At the r²SCAN+D3(BJ) level, ordered GaTe0.5Se0.5 [#160] shows a bulk modulus B_0 of 28 GPa. At the CHGNet 0.3.0 (machine-learned potential) level, fcc Ir [#225] shows a bulk modulus B_0 of 351 GPa. In experiments on Ir (Fm-3m), the bulk modulus is 355 GPa. At the DFT (LDA) level, Au [#225] shows a bulk modulus B_0 of 196 GPa. Experimentally, it has a bulk modulus of 173.2 GPa (300 K). According to PET-MAD-S 1.6 (machine-learned potential), ScAlGaN3 [C2/c] has a bulk modulus B_0 of 229 GPa. According to PET-OMAD-S (machine-learned potential), Ga2 In2 P1 Sb3 [#156] has a bulk modulus B_0 of 49 GPa. At the PET-OMat-S (machine-learned potential) level, Pt3 Sn2 Zn3 [#6] shows a bulk modulus B_0 of 91 GPa. At the optB88-vdW level, ordered AlP0.25As0.75 [#215] shows a bulk modulus B_0 of 71 GPa. At the SevenNet-l3i5 (machine-learned potential) level, Nb1 O4 Sc1 [#4] shows a bulk modulus B_0 of 186 GPa. At the PET-OMat-S (machine-learned potential) level, CrVP2 [P-3m1] shows a bulk modulus B_0 of 176 GPa. At the DFT (PBE) level, ordered Sn0.2Si0.8C [#119] shows a bulk modulus B_0 of 192 GPa. According to DFT (LDA), ordered GaP0.5As0.5 [#156] has a bulk modulus B_0 of 81 GPa. According to MACE-MPA-0 (machine-learned potential), Al2 O6 Sr1 Ti1 [#123] has a bulk modulus B_0 of 184 GPa. At the GFN1-xTB (tight binding) level, 2H-WSe2 [#194] shows a bulk modulus B_0 of 55 GPa. Measurements on it find a bulk modulus of 72 GPa. According to GFN1-xTB (tight binding), Mo3 Re1 S8 [#187] (remark: doubtful: it relaxed to a cell whose proportions differ from the given one's by over 8%) has a bulk modulus B_0 of 54 GPa. According to DFT (LDA), B1 O4 Sb1 [#82] has a bulk modulus B_0 of 40 GPa. According to DFT (PBEsol), α-PbO2-type ZnF2 has a bulk modulus B_0 of 104 GPa. Experiment gives ZnF2 (rutile, P42/mnm) a bulk modulus of 109.57 GPa (298 K, isothermal, Hill average of single-crystal constants, ultrasonic pulse). At the MACE-MPA-0 (machine-learned potential) level, hcp Cu [P63/mmc] shows a bulk modulus B_0 of 130 GPa. Experiment gives Cu (Fm-3m) a bulk modulus of 137.8 GPa. At the PET-OMAD-S (machine-learned potential) level, B1 C3 Mo6 [#38] shows a bulk modulus B_0 of 317 GPa. According to MACE-MPA-0 (machine-learned potential), PbGe [F-43m] (on the lattice of SnGe) has a bulk modulus B_0 of 84 GPa. At the SevenNet-0 (machine-learned potential) level, La1 Sm1 [#123] shows a bulk modulus B_0 of 30 GPa. At the DFT (LDA) level, O6 Pb1 Sr2 Zr1 [#123] shows a bulk modulus B_0 of 158 GPa. According to DFT (PBEsol), In1 N3 Y2 [#139] has a bulk modulus B_0 of 168 GPa. At the DFT (LDA) level, ordered SnS0.5Se1.5 [#156] shows a bulk modulus B_0 of 39 GPa. At the MACE-MPA-0 (machine-learned potential) level, O3 Sn1 Zn1 [#155] shows a bulk modulus B_0 of 157 GPa.